Computed values

| Compound | Space group | Case | experiment | Functional | Remark | Result |
|---|---|---|---|---|---|---|
| Fe2Co | - | (010)-oriented film, ≈8-Å-thick layer, film plane {110} in the underlying cubic frame | - | DFT (PBE) | - | electron work function 4.88 eV |
| HgGa2Te4 | I-42m | - | - | DFT (PBEsol) | - | volume 31.0 Å³ per atom |
| Sn2GeSeTe2 | P3m1 | Sb substituting for Te (next to 3 Ge and 3 Sn), 1 in 8 | - | DFT (PBEsol) | - | substitutional energy 0.62 eV |
| Pd12ZrGe2Si3 | P-6 | - | - | DFT (PBEsol) | - | electronic DOS in a window of about ±0.4 eV centered on the Fermi energy 0.233 states/eV per atom |
| ordered In1.5Al0.5O3 | R3, No. 146 | neutral In-on-Al antisite defect (In(Al)), 40-site supercell, all Δμ = 0 relative to the elemental phases | - | DFT (PBE) | doubtful | E_f 3.70 eV |
| TaNbS2F4 | P4/mmm, No. 123 | neutral Ta self-interstitial (Ta(i)), calculated in a cell of 32 atoms | - | DFT (PBEsol) | - | electronic DOS in a window of about ±0.4 eV centered on the Fermi energy 0.485 states/eV per atom |
| ordered W0.5Mo0.5S2 | P-6m2, No. 187 | neutral S monovacancy (V(S)) (next to 3 W), referenced to the elemental phases, 24 atoms per supercell, biaxial ε_∥ = +2.25% in (0001) | - | DFT-LDA | doubtful: it includes the strain energy of another functional's geometry | E_f 3.90 eV |
| RuCo4(001) slab | C2/m, No. 12 | slab thickness = 5.3 Å | - | r2SCAN meta-GGA | doubtful: it includes the strain energy of another functional's geometry | γ_surf 2.78 J m-2 |
| LaB6(110) slab | Pm-3m, No. 221 | slab thickness = 14.7 Å | - | PBE+D3 | - | theoretical E_gap 0.00 eV |
| rock-salt AlN(110) slab | - | slab thickness = 21.5 Å | AlN (F-43m): smallest direct gap 5.93 eV (film, spectroscopic ellipsometry) | HSE06 hybrid DFT | - | theoretical minimum direct energy gap 2.419 eV |
| HfTi2NbN4 | P3m1, No. 156 | Ti-site Mo (Mo(Ti)) (site 1 of 2), 1 out of 8 | - | DFT (PBE) | - | substitutional energy 2.61 eV |
| ordered MoS1.5Se0.5 | Cm, No. 8 | atomically thin sheet, 1-layer | - | PBE+D3(BJ) | - | cleaving energy 0.53 J m-2 |
| ordered Zr0.6Ti0.4C(010) slab | C2/m, No. 12 | slab thickness = 4.6 Å | - | DFT (PBE) | - | electron work function 3.13 eV |
| rock-salt RbCl(001) slab | - | slab thickness = 6.5 Å | bulk RbCl (rocksalt, Fm-3m): band gap 8.2 eV (80 K, direct, Γ15(3/2)-Γ1 interband threshold, optical absorption) | DFT (PBE) | - | theoretical minimum direct energy gap 4.788 eV |
| LiGaAsI(11-20) slab | R3m, No. 160 | slab thickness = 10.4 Å | - | r2SCAN meta-GGA | - | theoretical E_gap 1.32 eV |
| SrAg4SbBi | R3m | Hg substituting for Ag (next to 9 Ag, 1 Bi, 3 Sb and 1 Sr), 1 in 16 | - | r2SCAN meta-GGA | doubtful: it includes the strain energy of another functional's geometry | substitutional energy 0.70 eV |
| NiFe | R-3m, No. 166 | Ni-site Pd (Pd(Ni)), 1 out of 16 | - | DFT (PBEsol) | - | electronic DOS in a window of about ±0.4 eV centered on the Fermi energy 1.067 states/eV per atom; spin polarisation of the electronic states near the Fermi level -38.99 %; total spin magnetic moment of the cell 50.4 Bohr magnetons; maximum spin magnetic moment on a single atom 2.507 Bohr magnetons |
| GaS | R-3m, No. 166 | - | a = 3.605, c = 23.45 Å (3-layer polytype, powder X-ray diffraction) | r2SCAN+D3(BJ) | - | lattice parameter along the a axis 3.587 Å; c 23.22 Å |
| hcp Ag | P63/mmc | (10-10) surface, 12.4 Å film | - | revPBE | doubtful | electronic DOS in a window of about ±0.2 eV centered on the Fermi energy 0.290 states/eV per atom |
| CoCuAl(110) slab | I4mm, No. 107 | slab thickness = 10.0 Å | - | DFT (PBEsol) | - | average nearest-neighbor distance 2.399 Å; vertical distance between the film's topmost and bottommost nuclei 8.220 Å; shortest interatomic distance d_min 2.327 Å |
| HfZr3NbN5 | Imm2, No. 44 | - | - | MACE-MPA-0 (machine-learned potential) | - | Debye temperature from elastic wave velocities 521.1 K |
| K3S2O | P3, No. 143 | - | - | SevenNet-l3i5 (machine-learned potential) | - | Debye temperature from elastic wave velocities 208.0 K |
| gamma′-Cu3Al | - | neutral Al monovacancy (V(Al)), calculated in a cell of 32 atoms | - | r2SCAN meta-GGA | - | average outward relaxation of the first-neighbor shell around the defect -0.026 Å; maximum displacement of a host atom from its unrelaxed position 0.049 Å |
| W2Mo2Se7Te | Pm, No. 6 | atomically thin sheet, N = 2 layers | - | HSEsol | doubtful | ionisation energy 5.57 eV |